Within r2SCAN, intermetallic ScAuSn in P6̄2m, No. 189 is found to have an average volume per atom of 21.1 Å³ per atom. Experimentally, ScAuSn (F-43m) has a volume of 22.04 Å³/atom (diffraction).
rhombohedral BiAlO₃ was studied in PBEsol, where its average volume per atom equals 11.0 Å³ per atom.
Within vdW-DF-C09, intermetallic Ta₂Nb₃Hg in Cmmm, No. 65 is found to have an average volume per atom of 17.8 Å³ per atom.
Within PBEsol, intermetallic MnCo in Pm3̄m, No. 221 (+3% uniaxial strain along [001]) is found to have an average volume per atom of 11.2 Å³ per atom.
AgFeRh4Al2 in P4/mmm was studied in MACE-MPA-0 (machine-learned potential), where its average volume per atom equals 14.3 Å³ per atom.
CdHgSe2 in R-3m was studied in PBEsol, where its average volume per atom equals 22.6 Å³ per atom.
Within PBEsol, the lanthanum bismuth indium oxide LaBiIn₂O₆ in Pmn2₁, No. 31 is found to have an average volume per atom of 13.8 Å³ per atom.
Within PBEsol, the sodium lithium scandium sulfide NaLiSc₂S₄ in P3m1, No. 156 (-3% biaxial strain in the (0001) plane) is found to have an average volume per atom of 17.9 Å³ per atom.
Within r2SCAN, Ga₄AlAs₂Sb₃ in Imm2, No. 44 (+1% biaxial strain in the (100) plane) is found to have an average volume per atom of 26.8 Å³ per atom.
K2CdGe in Cmcm was studied in PBEsol, where its average volume per atom equals 32.7 Å³ per atom.
Within r2SCAN, the tungsten aluminum oxide WAlO₄ in Cm, No. 8 is found to have an average volume per atom of 10.2 Å³ per atom. Experimentally, WAlO4 (C2/m) has a volume of 9.78 Å³/atom (diffraction).
Within PBEsol, CN in F4̄3m, No. 216 is found to have an average volume per atom of 6.0 Å³ per atom.
Within rev-vdW-DF2, 1T-TaS₂ (+1% uniaxial strain along [11-20]) is found to have an average volume per atom of 19.2 Å³ per atom. In the lab, unstrained TaS2 (Fmm2) shows a volume of 35.06 Å³/atom (diffraction).
the titanium tantalum niobium carbide Ti₂Ta₂Nb₂C₃ in C2/m, No. 12 (-0.75% biaxial strain in the (001) plane) was studied in rev-vdW-DF2, where its average volume per atom equals 13.6 Å³ per atom.
Within r2SCAN, Y₄BSeS₂ in Cmmm, No. 65 is found to have an average volume per atom of 21.6 Å³ per atom.
Within LDA, Fe4PtPd in F-43m (+2% uniaxial strain along [001]) is found to have an average volume per atom of 11.9 Å³ per atom.